Calculations on 2H-tungsten(IV) sulfide [P6_3/mmc] (-2.25% [11-20] uniaxial strain) with LDA yield a volume of 16.8 Å^3/atom. Experiment gives unstrained WS2 (P63/mmc) a volume of 17.68 Å³/atom (diffraction).
With GGA-PBEsol, we obtain for rhombohedral Ti2Pt2GeSi [R3m] a cell length a of 4.156 Å, a unit-cell parameter c of 20.38 Å, a mass density of 9.583 g/cm³, an average nearest-neighbor distance ⟨d_NN⟩ of 2.525 Å, a minimum first-shell distance around Pt of 2.505 Å and a maximum first-shell Pt–neighbour separation r_max of 2.595 Å.
Calculations on tetragonal HfNbC2 [P4/mmm] with r²SCAN yield a mass density of 10.40 g/cm³, an average nearest-neighbor distance ⟨d_NN⟩ of 2.272 Å, a cell length a of 3.222 Å, a unit-cell parameter c of 4.545 Å and a mean bond length between the Nb site and its 6 nearest neighbours of 2.276 Å.
Calculations on Zn4Se3Te [Cm] with GGA-PBEsol yield a direction-averaged hole mass m_h (harmonic mean) of 0.206 m0.
Calculations on rock-salt ScN [Fm-3m] (-1.5% biaxial strain in the (001) plane) with PET-OMat-S (machine-learned potential) (remark: without LO-TO splitting) yield a highest phonon wavenumber at q = 0 (without LO–TO splitting) of 324 cm⁻¹. In experiments on ScN (Fm-3m), the highest zone-centre phonon is 340.7 cm⁻¹ (film, spectroscopic ellipsometry).
With PET-OMat-S (machine-learned potential), we obtain for hexagonal Li2ZnTiO4 [P-6m2] a volume of 10.8 Å^3/atom.
With LDA, we obtain for SnGe [P63mc] (+2.4% uniaxial strain along [0001]) a volume of 27.7 Å^3/atom.
Calculations on monoclinic Ta3NbCN3 [Cm] (under an applied pressure of 3 GPa) with GGA-PBE yield a volume of 13.1 Å^3/atom.
With GGA-PBEsol, we obtain for a 2D form of In2GaAlSe6 a direction-averaged hole mass m_h (harmonic mean) of 0.461 m0.
Calculations on orthorhombic Ag2Co2AlGaO6 [Pmm2] ((001) biaxial strain, ε = +1.2%) with GGA-PBE (remark: not the ground state) yield a total magnetic moment per atom of 0.51 μ_B/atom.
With r²SCAN+rVV10, we obtain for trigonal TaSnS2Se2 [P3m1] a DOS near E_F (about ±0.2 eV) of 0.445 states/eV per atom.
With GGA-PBE, we obtain for tetragonal Ti3NbN4 [P4/mmm] (+2.4% [110] uniaxial strain) a cell length a of 3.072 Å, a unit-cell parameter c of 8.556 Å, a mass density of 6.018 g/cm³, an average nearest-neighbor distance ⟨d_NN⟩ of 2.108 Å, a minimum first-shell distance around N of 2.095 Å and a maximum first-shell N–neighbour separation r_max of 2.202 Å.
With GGA-PBE, we obtain for hexagonal LuNi5 [P6/mmm] (-1% [1-100] uniaxial strain) a volume of 13.3 Å^3/atom. As measured, unstrained LuNi5 (P6/mmm) has a volume of 13.39 Å³/atom (diffraction).
Calculations on Na3CaLaSe4 [P-43m] with GGA-PBEsol yield a direction-averaged hole mass m_h (harmonic mean) of 1.351 m0, an arithmetic mean of the Voigt and Reuss shear moduli of 7.12 GPa, an E_Hill of 19.96 GPa, a C11 of 44.79 GPa and a C12 of 28.40 GPa.
Calculations on zinc-blende boron monophosphide [F-43m] ((001) biaxial strain, ε = +0.75%) with HSE06 yield a theoretical E_g of 1.88 eV. Experimentally, unstrained BP (zinc blende, F-43m) has a band gap of 2.0 eV.
Calculations on RbKPb2I6 [P4/mmm] with GGA-PBEsol (remark: without LO-TO splitting) yield a highest phonon wavenumber at q = 0 (without LO–TO splitting) of 121 cm⁻¹.